Calculated properties

1. cubic Mn2FeGa [F-43m], (001) plane strained biaxially by -2%: PET-OMat-S (machine-learned potential) atomic volume 11.8 Å³ per atom
2. Sc2ZnIn [P4/mmm]: r2SCAN atomic volume 20.3 Å³ per atom
3. TiSi3O8 [C2/m]: r2SCAN atomic volume 8.4 Å³ per atom
4. BaNiO3 [P63mc], +3% uniaxial strain along [11-20]: optB88-vdW (remark: doubtful) atomic volume 13.6 Å³ per atom [observed: unstrained BaNiO3 (P63mc): volume = 13.20 Å³/atom (diffraction)]
5. trigonal Li3ScAs2 [P-3m1]: PBEsol atomic volume 15.6 Å³ per atom
6. orthorhombic Ge3C [Imm2]: PBEsol atomic volume 17.2 Å³ per atom
7. trigonal Mg2MnHgTe4 [P3m1]: WC (remark: not the ground state) atomic volume 33.7 Å³ per atom
8. monoclinic HfIn2Pt2 [C2/m]: HSEsol atomic volume 19.6 Å³ per atom
9. hexagonal Mg3In [P63/mmc]: vdW-DF-cx atomic volume 22.3 Å³ per atom
10. hexagonal BaCd5 [P6/mmm]: HSEsol+SOC atomic volume 25.5 Å³ per atom
11. RbBa2TaO5 [Immm], -1.6% biaxial strain in the (010) plane: PBEsol atomic volume 17.1 Å³ per atom
12. tetragonal AlB2P2As [I-4m2]: r2SCAN-L atomic volume 15.1 Å³ per atom
13. orthorhombic MoWB [Cmcm]: TM atomic volume 12.2 Å³ per atom
14. cubic Hf2IrRh [Fm-3m]: rMS-RPBEl atomic volume 17.1 Å³ per atom
15. BaSrTe2O8 [R-3]: MACE-MPA-0+D3(BJ) (machine-learned potential) atomic volume 17.2 Å³ per atom
16. SrAlSn3 [I4mm]: SOGGA11 atomic volume 30.4 Å³ per atom
17. tetragonal Mg2PdNi [P4/mmm]: rMS-RPBEl atomic volume 15.1 Å³ per atom
18. LaAg2Zn [R-3m]: rev-vdW-DF2 atomic volume 22.3 Å³ per atom
19. Mn2FeB2 [Cmmm]: r2SCAN+rVV10 atomic volume 9.0 Å³ per atom
20. B2 VRu [Pm-3m]: optB88-vdW atomic volume 13.6 Å³ per atom [observed: volume = 13.50 Å³/atom (diffraction)]
21. orthorhombic TaAl5 [Amm2]: HSE03 atomic volume 16.3 Å³ per atom
22. TaIrPtNi [I-4m2]: r2SCAN+rVV10 atomic volume 14.2 Å³ per atom
23. zinc-blende boron nitride, (111) plane strained biaxially by +1%: LDA atomic volume 5.8 Å³ per atom [observed: unstrained BN (F-43m): volume = 5.91 Å³/atom (diffraction)]
24. orthorhombic Sr3SSe2 [Immm]: vdW-DF-cx atomic volume 29.2 Å³ per atom
25. InGaZnO4 [R3m], +1.5% uniaxial strain along [1-100]: LDA atomic volume 11.5 Å³ per atom
26. cubic Fr2KYI6 [Fm-3m]: PBEsol atomic volume 49.0 Å³ per atom
27. Ni3AgN [Pm-3m], -3% biaxial strain in the (001) plane: LDA atomic volume 10.1 Å³ per atom
28. tetragonal Sc3RhNi2 [P4/mmm]: r2SCAN atomic volume 15.9 Å³ per atom
29. rhombohedral ordered Si0.25Ge0.75 [R-3m]: HSE06 atomic volume 22.2 Å³ per atom
30. CrVO4-type indium phosphate: PET-OMat-S+D3(BJ) (machine-learned potential) atomic volume 12.3 Å³ per atom [observed: volume = 11.75 Å³/atom (diffraction)]
31. rock-salt barium oxide: OFR2 atomic volume 20.7 Å³ per atom
32. tetragonal TaPt [P4/mmm]: LDA atomic volume 15.5 Å³ per atom